- HfCuNaN₂ (P-4m2): PET-MAD-S 1.6 (machine-learned potential) arithmetic mean of the Voigt and Reuss shear moduli 27.96 GPa, Young's modulus (Voigt–Reuss–Hill average) 74.31 GPa, stiffness matrix element C11 162.8 GPa, stiffness matrix element C12 100.6 GPa, stiffness matrix element C13 24.50 GPa, stiffness matrix element C33 90.65 GPa
- Ti₂CaBaO₆ (P4/mmm), (110)-plane biaxial strain: +1.5%: MACE-MPA-0 (machine-learned potential) volume per atom 12.7 Å^3/atom
- Rb₄NCl (C2/m): GGA-PBEsol heat of formation -0.32 eV/atom
- Si₃P₄ (P6₃/m): GGA-PBE heat of formation 0.07 eV/atom
- Zn₃V (Pm-3m), -4.5% biaxial (001) strain at constant perpendicular cell length: SevenNet-0 (machine-learned potential) energy relative to the unstrained structure 52.70 meV atom⁻¹, average in-plane stress (σ_xx + σ_yy)/2 (tensile > 0) -14.71 GPa
- AlAg (P-6m2), (0001)-plane biaxial strain: +0.8%: GGA-PBE frequency of the lowest Γ-point optical mode (negative values denote imaginary frequencies) 124.7 cm-1
- GeSiCSn (Cm), (100)-plane biaxial strain: +1.5%: GGA-PBE volume per atom 19.8 Å^3/atom
- trigonal Te (P3₁21), (0001)-plane biaxial strain: +2%: LDA volume per atom 31.8 Å^3/atom; vs lab value: unstrained Te (P3121): volume 33.99 Å³/atom (diffraction)
- Cu: GGA-PBEsol electronic density of states near the Fermi level (within about 0.2 eV) 0.297 states/eV per atom, Fermi velocity averaged over the Fermi surface 10.96 10⁵ m/s, arithmetic mean of the Voigt and Reuss shear moduli 59.26 GPa, Young's modulus (Voigt–Reuss–Hill average) 159.1 GPa, stiffness matrix element C11 208.4 GPa, stiffness matrix element C12 148.2 GPa; vs lab value: shear modulus 46 GPa (298 K, annealed), Young's modulus 124 GPa (bulk), C11 168.3 GPa (single crystal, 298 K), C12 121 GPa (single crystal, 300 K)
- WSe₂, 2D slab: r²SCAN electron affinity 3.69 eV
- awaruite (FeNi₃), at a pressure of 5 GPa: LDA net spin moment 1.15 μ_B/atom; vs lab value: Fe0.25Ni0.75 (Pm-3m) at ambient pressure: saturation moment per atom 1.22 μB (single crystal, 300 K, atomically ordered, volume magnetization)
- Cd₄P₆ICl (C2): PET-OMat-S (machine-learned potential) volume per atom 24.1 Å^3/atom
- WVTi (Imma), in the ZrVW lattice: revPBE electronic density of states near the Fermi level (within about 0.2 eV) 1.586 states/eV per atom
- CaSi₂ (Fm-3m): LAK volume per atom 24.7 Å^3/atom; vs lab value: CaSi2 (P-3m1): volume 22.25 Å³/atom (diffraction)
- Ta (Im-3m): SCAN volume per atom 17.6 Å^3/atom; vs lab value: volume 18.06 Å³/atom (diffraction)
- FeKSe₂ (C2/c), (001)-plane biaxial strain: +1.5%: GGA-PBE (remark: not the ground state) electronic density of states near the Fermi level (within about 0.2 eV) 0.442 states/eV per atom, spin polarization near the Fermi level 56.82 %, maximum spin magnetic moment on a single atom 2.470 μB, energy relative to the unstrained structure 0.998 meV atom⁻¹, average in-plane stress (σ_xx + σ_yy)/2 (tensile > 0) 0.435 GPa; vs lab value: unstrained FeKSe2 (C2/c): ordered moment 3 μB (for Fe, moment perpendicular to chain)
- Al₄Fe₂Be₅ (C2/m), (001)-plane biaxial strain: -3.6%: GGA-PBE longest Al–neighbour distance in the first coordination sphere 2.952 angstrom, ε_⊥ (normal to the (001) plane) 1.837 %
- CsFeTe2 (C2/c): GGA-PBE mass per unit volume 4.645 g/cc, average nearest-neighbor distance 2.888 angstrom, a-axis lattice constant 8.396 angstrom, b lattice parameter 13.46 angstrom, c lattice constant 6.014 angstrom, lattice angle β of the conventional cell 110.9 deg
- ZrTiO4 (I-4m2): r²SCAN calculated minimum direct energy gap 2.926 eV; vs lab value: ZrTiO4 (alloy, Pbcn): band gap 3.65 eV (diffuse reflectance at room temperature)
- Sn₂Ge₂SSe₃ (Pm), (001)-plane biaxial strain: +3%: HSE06@PBE calculated band gap 1.45 eV
- HfTaNbN3 (Imm2), at 16 GPa: PET-OMat-S (machine-learned potential) volume per atom 10.7 Å^3/atom
- B3 BeSe, -1.2% [111] uniaxial strain: GGA-PBEsol frequency of the lowest Γ-point optical mode (negative values denote imaginary frequencies) 513.5 cm-1, relative permittivity ε_r (electronic contribution, averaged over directions) 6.135, directionally averaged long-wavelength refractive index 2.477, birefringence Δn (n_e − n_o) -0.010; vs lab value: unstrained BeSe (F-43m): electronic permittivity 6.1
- HgMgSeTe (R3m), -1.5% [1-100] uniaxial strain: r²SCAN energy relative to the unstrained structure 0.938 meV atom⁻¹, uniaxial normal stress (compression negative) -0.638 GPa
- P, 2D slab, ε = +1.6% along the shortest lattice translation, zero transverse strain: GGA-PBEsol average nearest-neighbor distance 2.233 angstrom, thickness d from the bottommost to the topmost atom 2.118 angstrom, minimum first-shell distance around P 2.233 angstrom, longest P–neighbour distance in the first coordination sphere 2.241 angstrom